Computed values

Formula	Symmetry	System	measured	Theory	Remark	Result
cubic ZrN	-	-	shear modulus 160 GPa, Young's modulus 392 GPa (polycrystal, sound velocity), C11 471 GPa (295 K, neutron scattering), C12 88 GPa (295 K, neutron scattering)	r2SCAN meta-GGA	-	density of states within about 0.2 eV of the Fermi energy 0.323 states/eV per atom; mean Fermi velocity ⟨v_F⟩ 10.48 10⁵ m/s; modulus of rigidity (Hill average) 159.7 GPa; Young's modulus (Voigt–Reuss–Hill average) 398.6 GPa; stiffness matrix element C11 560.4 GPa; stiffness matrix element C12 115.4 GPa
Ag₅CuSn₂	Pmm2	-	-	DFT-LDA	doubtful: it includes the strain energy of another functional's geometry	formation enthalpy 0.05 eV atom⁻¹
In2BSb3	Imm2	+1.2% uniaxial strain along [001]	-	r2SCAN+D4	-	density of states within about 0.2 eV of the Fermi energy 0.045 states/eV per atom
InGa3N4	P3m1	-	-	PBE+D4	-	cell volume per atom 12.4 A^3/atom
HfTaN₂	P-6m2	-	-	RPBE+SOC	-	computed band gap 0.00 eV
PbSe	-	sheet, +4.8% biaxial strain in its plane	-	GFN1-xTB (tight binding)	-	min. optical phonon freq. at Γ (imag. as negative) -87.31 cm^-1
Ta₂MoTiSi₄	Pmm2	-	-	r2SCAN meta-GGA	-	formation enthalpy -0.29 eV atom⁻¹
AgCuSn	I4/mmm	+2% [110] uniaxial strain	-	r2SCAN meta-GGA	-	computed band gap 0.00 eV
HfSTe	-	atomically thin sheet, in the unit cell of ReSTe	-	revPBE	-	computed band gap 0.00 eV
ordered W₀.₅Mo₀.₅S₁.₅Te₀.₅	P3m1	-	-	GW (G0W0@PBE)	-	computed minimum vertical band gap 1.671 eV
HgAs₂O₆	P-31m	-	-	DFT (PBEsol)	-	computed minimum vertical band gap 1.420 eV
Ag₂CO₃	P6₃/mmc	-	Ag2CO3 (P21/m): density 6.08 g/cm³ (298 K)	r2SCAN meta-GGA	-	density 5.639 g/cm³; mean nearest-neighbour (NN) spacing 1.698 Å; cell parameter a 5.142 Å; lattice parameter c 7.092 Å; average Ag-site bond length (6 nearest neighbors) 2.509 Å
AgTaO3	Pm-3m	on the lattice of KTaO3	-	r2SCAN meta-GGA	-	computed minimum vertical band gap 2.576 eV
MgSeO₄	Cmcm	-	-	DFT (PBEsol)	-	conduction-band effective mass 0.49 m_0
FeSe	R-3m	-	FeSe (P4/nmm): density 6.7 g/cm³ (300 K)	DFT (PBEsol)	-	density 7.186 g/cm³; mean nearest-neighbour (NN) spacing 2.521 Å; cell parameter a 3.303 Å; lattice parameter c 9.889 Å; average Fe-site bond length (6 nearest neighbors) 2.521 Å
TeI	-	atomically thin sheet	-	DFT (PBEsol)	-	direction-averaged hole mass m_h (harmonic mean) 1.044 m_0
Ag₃Cu₃In₂	Pmm2	-	-	DFT-LDA	-	density 10.16 g/cm³; mean nearest-neighbour (NN) spacing 2.686 Å; cell parameter a 4.461 Å; cell parameter along the b axis 5.631 Å; lattice parameter c 4.839 Å; average In-site bond length (12 nearest neighbors) 2.792 Å
Ruddlesden-Popper Ba2SnO4	I4/mmm	-	volume 16.17 Å³/atom (diffraction)	DFT (PBE)	-	cell volume per atom 17.0 A^3/atom
geikielite (MgTiO3)	R-3	-	density 4 g/cm³, a = 5.054, c = 13.905 Å (geikielite, powder, 298 K, after cooling from 890 C, X-ray diffraction)	DFT (PBE)	-	density 3.793 g/cm³; mean nearest-neighbour (NN) spacing 1.911 Å; cell parameter a 5.096 Å; lattice parameter c 14.03 Å; average Ti-site bond length (6 nearest neighbors) 2.000 Å
PbGe2ZrTe5	P3m1	-	-	DFT-LDA	-	density of states within about 0.2 eV of the Fermi energy 0.236 states/eV per atom
ordered Sn₀.₂₅Ge₀.₇₅O₂	Cmmm	uniaxially strained by +2.4% along [010], zero transverse strain	-	revPBE+D3(BJ)	-	direction-averaged hole mass m_h (harmonic mean) 1.525 m_0
CrPSe₄	-	atomically thin sheet, biaxially strained in plane by +1.2%	-	PET-OMat-S (machine-learned potential)	-	strain energy 1.859 meV atom⁻¹; average in-plane stress (tensile positive) 0.650 N/m
Cu₃S₂Se	P-6m2	-2.4% [0001] uniaxial strain	-	DFT-LDA	-	computed band gap 0.00 eV
ScVAs₂	R-3m	+0.8% equibiaxial strain in (0001)	-	DFT (PBE)	-	density of states within about 0.2 eV of the Fermi energy 0.900 states/eV per atom; mean Fermi velocity ⟨v_F⟩ 2.092 10⁵ m/s; degree of spin polarisation around E_F 79.36 %; maximum site-projected spin moment 1.879 μB
GaSe	-	atomically thin sheet, biaxially strained in plane by -2%	-	DFT-LDA	-	strain energy 7.873 meV atom⁻¹; average in-plane stress (tensile positive) -2.206 N/m
HfSi₂O₆	C2	+0.8% equibiaxial strain in (001)	-	HSE06@PBE	-	computed band gap 6.71 eV
LiYAgP2	Pmmm	+1% uniaxial strain along [010]	-	DFT (PBEsol)	-	cell parameter a 3.844 Å; cell parameter along the b axis 3.945 Å; lattice parameter c 5.539 Å; density 5.253 g/cm³; mean nearest-neighbour (NN) spacing 2.501 Å; shortest P–X distance (X in the first shell) 2.208 Å
LuSc₃Ga₂Al₂O₁₂	R3	+2.4% [0001] uniaxial strain	-	SevenNet-0 (machine-learned potential)	-	strain energy 3.534 meV atom⁻¹; σ (uniaxial, tension positive) 4.466 GPa
Sb₃AsSe₃	R3m	+1.2% [1-100] uniaxial strain	-	PBE+D3	doubtful	direction-averaged hole mass m_h (harmonic mean) 0.743 m_0
CrNbS₄	Cmmm	-	-	DFT (PBE)	-	density of states within about 0.2 eV of the Fermi energy 0.430 states/eV per atom; degree of spin polarisation around E_F 42.12 %; maximum site-projected spin moment 2.634 μB
Co₄B₃	C2/c	+1% [001] uniaxial strain	-	DFT (PBEsol)	-	computed band gap 0.00 eV
Co₃NiSi₈	R-3m	-	-	DFT-LDA	-	density of states within about 0.4 eV of the Fermi energy 0.259 states/eV per atom